DFT results

r2SCAN meta-GGA predicts that hexagonal close-packed nickel (remark: doubtful) has a mean Fermi velocity ⟨vF⟩ of 2.593 10⁵ m/s.
RPBE gives hexagonal manganese antimonide (opposite spins on successive (101̄0) layers) a net magnetic moment μ of 0.00 μB per atom. Measurements on MnSb (P63/mmc) find a saturation moment per atom of 1.76 μB (0 K).
PBEsol+U predicts that copper indium sulfide (CuInS₂) in P6₃/mmc has a volume per atom of 22.6 Å3/atom. Measurements on CuInS2 (I-42d) find a volume of 21.20 Å³/atom (diffraction).
DFT (PBE) predicts that Li₄MoCo₃P₄ in Amm2 has a volume per atom of 14.0 Å3/atom.
DFT (PBE) gives t-selenium (remark: doubtful) a volume per atom of 28.9 Å3/atom. Experiment gives Se (P3221) a volume of 27.26 Å³/atom (diffraction).
rev-vdW-DF2 gives r-boron nitride in R3m (remark: without LO-TO splitting) a highest phonon wavenumber at q = 0 (without LO–TO splitting) of 1344 cm⁻¹. As measured, it has a highest zone-centre phonon of 1366 cm⁻¹ (rhombohedral, ABC stacking, powder, Raman spectroscopy).
PET-OMAD-S (machine-learned potential) predicts that Ge₂Si₄C in Cm (-1% (010) biaxial strain) has a volume per atom of 17.2 Å3/atom.
SevenNet-l3i5 (machine-learned potential) predicts that Cu2ScAlO4 in P-3m1 (remark: without LO-TO splitting) has a highest phonon wavenumber at q = 0 (without LO–TO splitting) of 747 cm⁻¹.